First-principles data

SrCu2GeSb2 in P-3m1
functional: MS-PBEl
electronic density of states near the Fermi level (within about 0.2 eV): 0.146 states/eV per atom

TaCo5 in P-62m
functional: PBEsol+DMFT
largest persistent d-electron local moment in the paramagnet: 0.425 μ_B
maximum instantaneous local moment of a d shell: 1.525 μ_B
mass enhancement m*/m: 1.731

AlGa4N2As3 in No. 160, P = 5 GPa
functional: GGA-PBEsol
electronic density of states near the Fermi level (within about 0.2 eV): 0.083 states/eV per atom

CoTaTe2 in No. 14, P = 6 GPa
functional: r2SCAN+D3(BJ)
average volume per atom: 20.1 Å³/atom
measured: CoTaTe2 (P21/c) at ambient pressure: volume = 22.21 Å³/atom (298 K, diffraction)

MgAl10O16 in R3m, -0.8% uniaxial strain along [1-100]
functional: r²SCAN
strain energy: 0.674 meV per atom
uniaxial stress (+ tensile, − compressive): -2.710 GPa

AlB4Sb3As2 in No. 160
functional: PET-OMat-S (machine-learned potential)
enthalpy of formation: 0.32 eV/atom

KBaAs in F-43m
functional: PET-MAD-S 1.6+D3(BJ) (machine-learned potential)
remark: without LO-TO splitting
top zone-centre optical mode: 138 cm^-1

C34H20F4O2 in P-1, at 1.5 GPa
functional: r2SCAN+D3(BJ)
average volume per atom: 8.9 Å³/atom
measured: C34H20F4O2 (P-1) at ambient pressure: volume = 10.09 Å³/atom (93 K, diffraction)